In2Ga4As5Sb in C2, Te substituting for As (site 1 of 3), 1 in 10 by r²SCAN => lattice constant a 17.75 Å, lattice constant b 5.993 Å, lattice constant c 5.968 Å, mean distance from the doped site to its 4 nearest neighbours 2.780 Å, change in volume per atom 3.604 %
Ta2PdSe6 in #12 by r2SCAN+D3(BJ) => lattice constant a 12.56 Å, lattice constant b 3.382 Å, lattice constant c 10.48 Å; vs experimental value: a = 12.418, b = 3.369, c = 10.395 Å (layered monoclinic, single crystal, 100 K, synchrotron single-crystal XRD, on the paper's own axes)